compound & space group & functional & remark & incompressibility [GPa] & expt. \\
\hline
Zn3SSeTe & #8 & Stillinger-Weber (force field) & - & 82 & - \\
Tl3Al2GaSe5Te & Cm & PBE+D3(BJ) & - & 26 & - \\
Al5In3P4As4 & P1 & PET-OMAD-S+D3(BJ) (machine-learned potential) & - & 74 & - \\
Mg$_{3}$Sn & No. 194 & LDA & - & 47 & - \\
CsRbTeBr$_{6}$ & No. 216 & PBEsol & - & 13 & - \\
ordered Zn$_{0.5}$Cd$_{0.5}$SiBi$_{2}$ & No. 82 & SevenNet-0 (machine-learned potential) & - & 35 & - \\
ordered Al$_{0.5}$Ga$_{0.5}$P$_{0.25}$As$_{0.5}$Sb$_{0.25}$ & No. 3 & PBE & - & 62 & - \\
Ni & Fm-3m & PBEsol & - & 230 & bulk modulus = 190 GPa (polycrystal, 300 K) \\
Zr$_{2}$AlRu$_{3}$ & No. 164 & MACE-MPA-0 (machine-learned potential) & - & 199 & - \\
ordered CuIn$_{0.5}$Al$_{0.5}$O$_{2}$ & No. 164 & MACE-MPA-0 (machine-learned potential) & - & 130 & - \\
ordered AlTa$_{0.5}$Nb$_{0.5}$O$_{4}$ & No. 3 & MACE-MPA-0 (machine-learned potential) & - & 193 & - \\
ordered AlP$_{0.5}$As$_{0.5}$ & No. 6 & PBE & - & 75 & - \\
TiCu & No. 187 & EAM (force field) & doubtful: it relaxed to a cell whose proportions differ from the given one's by over 8% & 97 & - \\
CsRbPtI6 & F-43m & PET-MAD-S 1.6 (machine-learned potential) & - & 10 & - \\
LaSi$_{2}$TaO$_{8}$ & No. 119 & PBEsol & - & 195 & - \\
B1 AlAs & - & RPBE & - & 77 & AlAs (zincblende, F-43m): bulk modulus = 74 GPa \\
ordered Ba$_{0.25}$Sr$_{0.75}$Pb & No. 8 & PET-OMat-S (machine-learned potential) & - & 27 & - \\
AgCuAl3 & P3m1 & PBEsol & - & 101 & - \\
Ni4FePt3 & I4/mmm & EAM (force field) & - & 202 & - \\
ordered Cd$_{0.75}$Zn$_{0.25}$Se$_{0.75}$S$_{0.25}$ & No. 6 & Stillinger-Weber (force field) & - & 60 & - \\
ordered Cs$_{0.25}$Rb$_{0.75}$H & No. 221 & PBEsol & - & 12 & - \\
ordered Ga$_{0.25}$Al$_{0.75}$P$_{0.25}$Sb$_{0.5}$As$_{0.25}$ & No. 6 & PET-OMAD-S (machine-learned potential) & - & 61 & - \\
Cd$_{6}$Se$_{3}$TeS$_{2}$ & No. 8 & PET-OMAD-S (machine-learned potential) & - & 52 & - \\
ordered In$_{0.5}$Ga$_{0.5}$Sb & No. 8 & PET-OMat-S (machine-learned potential) & - & 45 & - \\
ordered ZnSe$_{0.4}$Te$_{0.6}$ & No. 160 & PET-MAD-S 1.6 (machine-learned potential) & - & 51 & - \\
B2 AlRu & Pm-3m & r2SCAN & - & 221 & bulk modulus = 208 GPa (polycrystal, experimental column of Table 8) \\
monoclinic InGaO3 & C2/m & MACE-MPA-0 (machine-learned potential) & - & 124 & - \\
KNaAlGaTe4 & I222 & PET-OMAD-S+D3(BJ) (machine-learned potential) & - & 28 & - \\
ordered In$_{0.5}$Ga$_{0.5}$Se & No. 160 & PET-OMAD-S+D3(BJ) (machine-learned potential) & - & 36 & - \\
MgZn4Se3Te2 & Cm & PET-OMAD-S (machine-learned potential) & - & 52 & - \\
LiAg$_{3}$O$_{2}$ & No. 166 & r2SCAN & - & 75 & - \\
SnSi$_{6}$Ge$_{7}$ & No. 5 & PBEsol & - & 76 & - \\